{"compound": "Y3Zn2Ag", "space_group": "P-3m1", "method": "PET-OMAD-S (machine-learned potential)", "volume [Å³ per atom]": 22.3}
{"compound": "MnIn2AlZn2S8", "space_group": "C2/m", "method": "PET-OMat-S (machine-learned potential)", "volume [Å³ per atom]": 20.2}
{"compound": "Rb2AsOF5", "space_group": "I4mm", "method": "HSE06", "volume [Å³ per atom]": 18.2}
{"compound": "Y3Se2", "space_group": "R-3c", "method": "r²SCAN", "volume [Å³ per atom]": 27.3}
{"compound": "HfAu2Zn", "space_group": "Fm-3m", "method": "r2SCAN+SOC", "volume [Å³ per atom]": 17.4}
{"compound": "B5SbAs4", "space_group": "R3m", "method": "PET-OMat-S (machine-learned potential)", "volume [Å³ per atom]": 14.9}
{"compound": "Cu2Ag3Co", "space_group": "C2/m", "method": "PBEsol", "volume [Å³ per atom]": 13.9}
{"compound": "HfSc3LuN4", "space_group": "Cm", "method": "PBEsol", "volume [Å³ per atom]": 13.0}
{"compound": "VTaN", "space_group": "P3m1", "method": "r²SCAN", "volume [Å³ per atom]": 12.0}
{"compound": "SnAg", "space_group": "I4/m", "method": "PBEsol", "volume [Å³ per atom]": 21.9}
{"compound": "BaMgGa3", "space_group": "I-4m2", "method": "PBEsol", "volume [Å³ per atom]": 23.0}
{"compound": "Gd2S3-type yttrium oxide", "experiment": "Y2O3 (Ia-3): volume = 15.07 Å³/atom (298 K, diffraction)", "method": "MACE-MPA-0 (machine-learned potential)", "volume [Å³ per atom]": 13.2}
{"compound": "BAl2InSb2As2", "space_group": "P2", "method": "r²SCAN", "volume [Å³ per atom]": 24.5}
{"compound": "PdRb2H4", "space_group": "I4/mmm", "experiment": "PdRb2H4 (P42/mnm): volume = 20.60 Å³/atom (diffraction)", "method": "PBEsol", "volume [Å³ per atom]": 20.7}
{"compound": "Cu2Na2RbCsP2", "space_group": "Pm", "method": "LDA", "volume [Å³ per atom]": 25.1}
{"compound": "Rb2Cs2Au8As3P", "space_group": "C222", "method": "PET-OMAD-S (machine-learned potential)", "remark": "doubtful: it relaxed to a cell whose proportions differ from the given one's by over 8%", "volume [Å³ per atom]": 31.7}
{"compound": "Zr2YN3", "space_group": "P-3m1", "method": "r²SCAN", "volume [Å³ per atom]": 12.8}
{"compound": "Hf4N5", "space_group": "I4/m", "method": "MACE-MPA-0 (machine-learned potential)", "volume [Å³ per atom]": 12.7}
{"compound": "La3CBi", "space_group": "Pm-3m", "method": "MACE-MPA-0 (machine-learned potential)", "volume [Å³ per atom]": 27.6}
{"compound": "Cu2NiCoMoNb3", "space_group": "Pmm2", "method": "PBEsol", "volume [Å³ per atom]": 14.1}
{"compound": "TiZr3N4", "space_group": "I4/mmm", "method": "PBEsol", "volume [Å³ per atom]": 11.3}
{"compound": "Bi3Ga2AlCs3H3", "space_group": "R3", "method": "HSE06", "volume [Å³ per atom]": 30.3}
{"compound": "In2La2TlRb3O8", "space_group": "C2/m", "method": "HSE06", "volume [Å³ per atom]": 17.6}
{"compound": "hexagonal antiperovskite Ba3NaN", "method": "PET-OMat-S (machine-learned potential)", "volume [Å³ per atom]": 43.7}
{"compound": "Fe3Ti3As2P", "space_group": "P-6", "method": "mBEEF", "volume [Å³ per atom]": 12.6}
{"compound": "SnCaS2", "space_group": "P4/nmm", "method": "MACE-MPA-0 (machine-learned potential)", "volume [Å³ per atom]": 24.4}
{"compound": "Au2Y2Sr2SeS5", "space_group": "Pm", "method": "r²SCAN", "volume [Å³ per atom]": 24.2}
{"compound": "GaIr2YCa", "space_group": "Imm2", "method": "PET-OMAD-S (machine-learned potential)", "volume [Å³ per atom]": 19.7}
{"compound": "AgZnCuY3", "space_group": "I4/mmm", "method": "PET-OMAD-S (machine-learned potential)", "volume [Å³ per atom]": 21.6}
{"compound": "RuPt2Au", "space_group": "R-3m", "method": "r²SCAN", "volume [Å³ per atom]": 15.4}
{"compound": "Zr4H3F", "space_group": "I-42m", "method": "PBEsol", "volume [Å³ per atom]": 13.5}
{"compound": "InSbTe3", "space_group": "Pnma", "method": "r2SCAN+D3(BJ)", "volume [Å³ per atom]": 35.0}